First-principles data

formula, space group, system, method, remark, result, experiment
ordered Mg0.5Zn0.5O, "P3m1, no. 156", -, DFT-PBE, -, volume 12.3 Å³ per atom, -
SrCaHfTiO6, I-4, -, DFT-PBEsol, -, density 6.108 g/cm³; mean distance to the nearest neighbour 2.076 Å; lattice constant a 5.525 Å; lattice constant c 8.016 Å; mean distance from the Ti site to its 6 nearest neighbours 1.957 Å, -
epsilon-GaSe, -, -, DFT-HSE06, -, computed smallest direct gap 1.672 eV, "smallest direct gap 2.02 eV (2H epsilon layered hexagonal, 300 K, optical absorption)"
marcasite-type RuSb2, -, -0.75% biaxial strain in the (100) plane, DFT-PBE, -, volume 22.2 Å³ per atom, unstrained RuSb2 (Pnnm): volume 21.05 Å³/atom (diffraction)
gallium aluminum nitride (GaAl2N3), "C222, no. 21", at 5 GPa, DFT-PBEsol, -, mean electron mass 0.37 electron masses, -
InBAsSb, R3m, -, DFT-PBEsol, -, lattice constant a 3.314 Å; lattice constant c 26.18 Å; density 6.447 g/cm³; mean distance to the nearest neighbour 2.291 Å; shortest distance from As to its first shell of neighbours 2.024 Å; longest distance from As to its first shell of neighbours 2.024 Å, -
ordered Hf0.5Zr0.5O2, "P2_1/c, no. 14", -3% biaxial strain in the (001) plane, DFT-PBEsol, -, longest distance from Zr to its first shell of neighbours 2.101 Å; strain normal to the (001) plane 2.537 %, -
As1 I1 Pb1 Zn1, "Pmm2, no. 25", -, MACE-MPA-0 (machine-learned potential), -, volume 35.5 Å³ per atom, -
iron cobalt telluride (FeCoTe2), -, "nanosheet, +1.5% biaxial strain in its plane", DFT-PBEsol, doubtful, "density of states within about 0.2 eV of the Fermi level 0.603 states/eV per atom; energy relative to the unstrained cell 3.072 meV/atom; mean in-plane stress, positive in tension 0.905 N/m", -
Re1 S3 Se1 V1, "P3m1, no. 156", -, optB88-vdW, -, density of states within about 0.2 eV of the Fermi level 0.730 states/eV per atom; spin polarisation near the Fermi level -5.41 %; largest spin moment on one atom 0.532 μB, -
ordered Sn0.4375Si0.5625, "R3m, no. 160", -, DFT (LDA), -, volume 25.0 Å³ per atom, -
cesium cerium oxide (CsCeO2), "P4/mmm, no. 123", "+2% uniaxial strain along [001], other dimensions held", DFT-r2SCAN, -, net moment 0.23 μB per atom, -
ordered RbCuCl1.5Br1.5, "Cm, no. 8", "+2% uniaxial strain along [100], other dimensions held", DFT-PBEsol, -, density of states within about 0.2 eV of the Fermi level 0.692 states/eV per atom, -
Pd-Ni-Au-Zn compound PdNiAuZn, "F-43m, no. 216", -, DFT-PBE, doubtful, density of states within about 0.2 eV of the Fermi level 0.550 states/eV per atom, -
Au-Pd-Sn compound Au2PdSn3, "R-3c, no. 167", -, DFT-PBEsol, -, lowest optical phonon at the zone centre (negative if imaginary) 42.17 cm⁻¹, -
MnTiO3, R3c, -, DFT-PBEsol, not the ground state, net moment 1.00 μB per atom, -
TiVO4, Pmn21, +6.75% shear strain between [001] and [100], DFT (LDA), -, largest spin moment on one atom 0.812 μB, -
ordered Zr0.25Hf0.75O2, "P2/m, no. 10", on the lattice of ZrTi3O8, DFT-PBE, -, mean distance to the nearest neighbour 2.032 Å; mean distance from the Hf site to its 6 nearest neighbours 2.033 Å, -
ordered Sc0.75In0.25N, "R-3m, no. 166", -, DFT (LDA), -, computed band gap 0.56 eV, -
Mo-Co-Al compound MoCo2Al, "Fm-3m, no. 225", -, DFT (LDA), -, largest spin moment on one atom 0.814 μB, -
indium aluminum nitride (In2AlN3), "P6_3mc, no. 186", -, DFT-PBEsol, -, volume 14.0 Å³ per atom, -
platinum telluride (PtTe), "R-3m, no. 166", -, optB88-vdW, -, density of states within about 0.2 eV of the Fermi level 0.516 states/eV per atom; mean Fermi velocity 7.231 10⁵ m/s, -
calcium magnesium sulfide (CaMgS2), "R-3m, no. 166", -, DFT-PBEsol, -, density 2.695 g/cm³; mean distance to the nearest neighbour 2.670 Å; lattice constant a 3.828 Å; lattice constant c 18.71 Å; mean distance from the Ca site to its 6 nearest neighbours 2.781 Å, -
Pb2NbSnO6, Fm-3m, -, MACE-MPA-0 (machine-learned potential), -, energy of formation -1.77 eV per atom, -